Zn₂NaBO₄ (I4̄2m, tetragonal) by r2SCAN => magnitude of CQ(Zn) 16.6 MHz, highest Zn NQR frequency 4.98 MHz, principal component of the electric field gradient at the boron site 0.014 ×10²¹ V/m², B-site field-gradient asymmetry parameter 0.00, magnitude of CQ(B) 0.014 MHz, highest B NQR frequency 0.007 MHz
Cs2Sr2USe6 (C2/m) by r2SCAN+rVV10 => magnitude of CQ(Sr) 17.7 MHz, highest Sr NQR frequency 2.94 MHz, principal component of the electric field gradient at the uranium site 1.11 ×10²¹ V/m², U-site field-gradient asymmetry parameter 0.61
LuBi2O4Br (P4/mmm) by r2SCAN => magnitude of CQ(Bi) 254 MHz, highest Bi NQR frequency 42.3 MHz, principal component of the electric field gradient at the oxygen site 5.87 ×10²¹ V/m², O-site field-gradient asymmetry parameter 0.93, magnitude of CQ(O) 3.63 MHz, highest O NQR frequency 0.973 MHz
Na2ZnF5 (Immm) by r2SCAN => magnitude of CQ(Zn) 3.97 MHz, highest Zn NQR frequency 1.16 MHz
TiSc (Pbcm, orthorhombic) by r2SCAN => magnitude of CQ(Ti) 19.2 MHz, highest Ti NQR frequency 4.08 MHz
PdNbTi (P3̄m1, trigonal) by r2SCAN => magnitude of CQ(Nb) 45.2 MHz, highest Nb NQR frequency 7.54 MHz, principal component of the electric field gradient at the palladium site -0.09 ×10²¹ V/m², Pd-site field-gradient asymmetry parameter 0.00, magnitude of CQ(Pd) 1.36 MHz, highest Pd NQR frequency 0.408 MHz
C₂₂H₂₀Br₂N₄O₆S₂ (P1̄, triclinic) by r2SCAN+rVV10 => magnitude of CQ(Br) 570 MHz, highest Br NQR frequency 286 MHz
ZnCu₆Mg₆ (P6/mmm, hexagonal) by r2SCAN => magnitude of CQ(Zn) 6.24 MHz, highest Zn NQR frequency 1.87 MHz
potassium manganate(VII) (Pnma, orthorhombic) by r2SCAN => magnitude of CQ(Mn) 2.69 MHz, highest Mn NQR frequency 0.808 MHz; vs experiment: quadrupole coupling = 1.95 MHz (for Mn, for ⁵⁵Mn, at 153 K, by nuclear magnetic resonance, on a powder)
ScNi2Sn (P63/mmc) by r2SCAN => magnitude of CQ(Ni) 6.71 MHz, highest Ni NQR frequency 3.36 MHz, principal component of the electric field gradient at the tin site -11.6 ×10²¹ V/m², Sn-site field-gradient asymmetry parameter 0.00
InKFr₂As₂ (Ibam, orthorhombic) by r2SCAN+rVV10 => magnitude of CQ(As) 120 MHz, highest As NQR frequency 60.1 MHz
V₂KRbO₆ (C2/c, monoclinic) by r2SCAN => magnitude of CQ(K) 1.60 MHz, highest K NQR frequency 0.897 MHz, principal component of the electric field gradient at the vanadium site -4.24 ×10²¹ V/m², V-site field-gradient asymmetry parameter 0.81, magnitude of CQ(V) 5.33 MHz, highest V NQR frequency 1.06 MHz
VCsI₃ (P6₃/mmc, hexagonal) by r2SCAN+U+rVV10 => magnitude of CQ(V) 0.240 MHz, highest V NQR frequency 0.051 MHz, principal component of the electric field gradient at the iodine site -19.3 ×10²¹ V/m², I-site field-gradient asymmetry parameter 0.62, magnitude of CQ(I) 321 MHz, highest I NQR frequency 90.5 MHz
eta-Al₂NiTi₃O by r2SCAN => magnitude of CQ(Ni) 9.93 MHz, highest Ni NQR frequency 4.97 MHz, principal component of the electric field gradient at the aluminum site -0.09 ×10²¹ V/m², Al-site field-gradient asymmetry parameter 0.00, magnitude of CQ(Al) 0.337 MHz, highest Al NQR frequency 0.101 MHz
CdSiAsP (I2₁2₁2₁, orthorhombic) by r2SCAN => magnitude of CQ(As) 93.2 MHz, highest As NQR frequency 52.4 MHz, principal component of the electric field gradient at the phosphorus site -5.52 ×10²¹ V/m², P-site field-gradient asymmetry parameter 0.74
Cu₂AgNaCl₄ (I4̄2m, tetragonal) by r2SCAN => magnitude of CQ(Cl) 13.6 MHz, highest Cl NQR frequency 6.90 MHz
RuMn₂Ta₃ (P4/mmm, tetragonal) by r2SCAN => magnitude of CQ(Ru) 3.46 MHz, highest Ru NQR frequency 1.04 MHz
CaLiK₂Br₅ (Cmc2₁, orthorhombic) by r2SCAN+rVV10 => magnitude of CQ(Ca) 1.33 MHz, highest Ca NQR frequency 0.264 MHz
RhTa₃Zr₂ (P6₃/mmc, hexagonal) by r2SCAN => magnitude of CQ(Ta) 563 MHz, highest Ta NQR frequency 112 MHz, principal component of the electric field gradient at the rhodium site 2.26 ×10²¹ V/m², Rh-site field-gradient asymmetry parameter 0.00
Rb2AuTaS4 (Fddd) by r2SCAN+rVV10 => magnitude of CQ(Ta) 388 MHz, highest Ta NQR frequency 77.8 MHz, principal component of the electric field gradient at the sulfur site 7.81 ×10²¹ V/m², S-site field-gradient asymmetry parameter 0.36, magnitude of CQ(S) 13.1 MHz, highest S NQR frequency 6.69 MHz
TaMnCo (Imma) by r2SCAN => magnitude of CQ(Mn) 19.0 MHz, highest Mn NQR frequency 5.59 MHz, principal component of the electric field gradient at the cobalt site -5.55 ×10²¹ V/m², Co-site field-gradient asymmetry parameter 0.92, magnitude of CQ(Co) 56.3 MHz, highest Co NQR frequency 11.0 MHz
Np₂MnLiO₈ (Cmmm, orthorhombic) by r2SCAN+U => magnitude of CQ(Mn) 6.92 MHz, highest Mn NQR frequency 2.04 MHz
Al₂BeS₄ (I4̄2m, tetragonal) by r2SCAN => magnitude of CQ(Al) 0.968 MHz, highest Al NQR frequency 0.290 MHz, principal component of the electric field gradient at the sulfur site -8.33 ×10²¹ V/m², S-site field-gradient asymmetry parameter 0.33, magnitude of CQ(S) 14.0 MHz, highest S NQR frequency 7.12 MHz
Cr₂ScBiO₆ (R3, rhombohedral) by r2SCAN+U => magnitude of CQ(Sc) 15.1 MHz, highest Sc NQR frequency 3.24 MHz
langasite-type calcium niobium gallium silicate by r2SCAN => magnitude of CQ(Ga) 20.3 MHz, highest Ga NQR frequency 10.2 MHz, principal component of the electric field gradient at the niobium site -5.30 ×10²¹ V/m², Nb-site field-gradient asymmetry parameter 0.00, magnitude of CQ(Nb) 41.0 MHz, highest Nb NQR frequency 6.83 MHz
GaRbTe₂ (I4/mcm, tetragonal) by r2SCAN+rVV10 => magnitude of CQ(Ga) 6.47 MHz, highest Ga NQR frequency 3.24 MHz, principal component of the electric field gradient at the tellurium site -38.7 ×10²¹ V/m², Te-site field-gradient asymmetry parameter 0.61
VHfCAs (P6₃mc, hexagonal) by r2SCAN => magnitude of CQ(As) 54.2 MHz, highest As NQR frequency 27.1 MHz
AlAu₆CuSr₂ (C2/m, monoclinic) by r2SCAN => magnitude of CQ(Cu) 22.5 MHz, highest Cu NQR frequency 12.1 MHz, principal component of the electric field gradient at the aluminum site -2.39 ×10²¹ V/m², Al-site field-gradient asymmetry parameter 0.10, magnitude of CQ(Al) 8.49 MHz, highest Al NQR frequency 2.54 MHz
Co₂CaSi₂N (I4/mmm, tetragonal) by r2SCAN => magnitude of CQ(Co) 9.36 MHz, highest Co NQR frequency 2.01 MHz, principal component of the electric field gradient at the silicon site -0.79 ×10²¹ V/m², Si-site field-gradient asymmetry parameter 0.00, principal component of the electric field gradient at the nitrogen site 0.64 ×10²¹ V/m², N-site field-gradient asymmetry parameter 0.00
AlNb₂Zr (Cmcm, orthorhombic) by r2SCAN => magnitude of CQ(Al) 5.72 MHz, highest Al NQR frequency 1.67 MHz
Na2ZnGe (Cmcm) by r2SCAN => magnitude of CQ(Zn) 39.2 MHz, highest Zn NQR frequency 11.8 MHz, principal component of the electric field gradient at the germanium site -1.09 ×10²¹ V/m², Ge-site field-gradient asymmetry parameter 0.02, magnitude of CQ(Ge) 5.17 MHz, highest Ge NQR frequency 0.861 MHz
Al₂Ga₈NiLa₃ (Pmmm, orthorhombic) by r2SCAN => magnitude of CQ(Al) 10.9 MHz, highest Al NQR frequency 3.18 MHz